Computed values

compound & symmetry & system & theory & remark & result & experiment \\
\hline
spinel nickel germanate & - & P = 16 GPa & PBEsol+SOC & - & maximum local spin moment 1.533 Bohr magnetons; maximum absolute site-resolved orbital moment m$_{orb}$ 0.131 Bohr magnetons & Ni2GeO4 (cubic, Fd-3m) at ambient pressure: ordered moment = 2.2 μB (for Ni, 4.2 K) \\
tetragonal CuAgAsO$_{4}$ & I$\bar{4}$ & under +4.5% shear between [100] and [001] & rev-vdW-DF2 & - & maximum local spin moment 0.535 Bohr magnetons & - \\
CoSnCl5F & P1 & at 1 GPa & PBEsol+U & - & maximum local spin moment 2.700 Bohr magnetons & - \\
Cu2CrInO4 & C2/m & - & r2SCAN0 & not the ground state & maximum local spin moment 2.934 Bohr magnetons & - \\
orthorhombic NiMgO$_{2}$ & Pmmm & - & r²SCAN & - & maximum local spin moment 1.578 Bohr magnetons & - \\
ilmenite NiTiO3 & R-3 & +3% uniaxial strain along [1-100] & PBEsol & not the ground state & maximum local spin moment 1.507 Bohr magnetons; strain energy 5.974 meV atom⁻¹; uniaxial tensile stress (negative in compression) 6.562 GPa & unstrained NiTiO3 (trigonal, R-3): ordered moment = 2.2 μB (for Ni, 4.2 K) \\
VWSe3Te & P3m1 & - & r2SCAN+D3(BJ)-ATM & - & maximum local spin moment 1.062 Bohr magnetons & - \\
rhombohedral NdKTe$_{2}$ & R$\bar{3}$m & - & HSE06 & - & maximum local spin moment 3.027 Bohr magnetons & - \\
monoclinic C$_{2}$CuN$_{2}$S$_{2}$ & P2$_{1}$/c & - & HSE12s & - & maximum local spin moment 0.703 Bohr magnetons & C2CuN2S2 (triclinic chain structure, P-1): ordered moment = 0.3 μB (for Cu, 1.4 K, powder neutron diffraction) \\
orthorhombic MnAuCsTe$_{2}$ & Cmme & constrained to the CsAuHgTe$_{2}$ lattice & r2SCANh & - & maximum local spin moment 4.496 Bohr magnetons & - \\
InCoF6 & R-3 & - & r²SCAN & - & maximum local spin moment 3.215 Bohr magnetons & - \\
rhombohedral SnNiF$_{6}$ & R$\bar{3}$ & P = 10 GPa & PBEsol+SOC & - & maximum local spin moment 1.676 Bohr magnetons; maximum absolute site-resolved orbital moment m$_{orb}$ 0.153 Bohr magnetons & - \\
trigonal ZnCoCa$_{2}$O$_{2}$Se$_{2}$ & P3m1 & - & r²SCAN & not the ground state & maximum local spin moment 2.324 Bohr magnetons & - \\
trigonal Gd$_{2}$CN$_{2}$O$_{2}$ & P$\bar{3}$m1 & - & HSE06 & - & maximum local spin moment 6.855 Bohr magnetons & - \\
trigonal CuSrO$_{6}$I & P312 & ε_[1$\bar{1}$00] = +0.75%, uniaxial & AM05 & - & maximum local spin moment 0.826 Bohr magnetons; strain energy -21.42 meV atom⁻¹; uniaxial tensile stress (negative in compression) 1.024 GPa & - \\
Ni3V2O8 & P-1 & - & vdW-DF-cx & - & maximum local spin moment 1.478 Bohr magnetons & Ni3V2O8 (Cmce): ordered moment = 2.28 μB (single crystal, for Ni, 0.1 K, single-crystal neutron diffraction) \\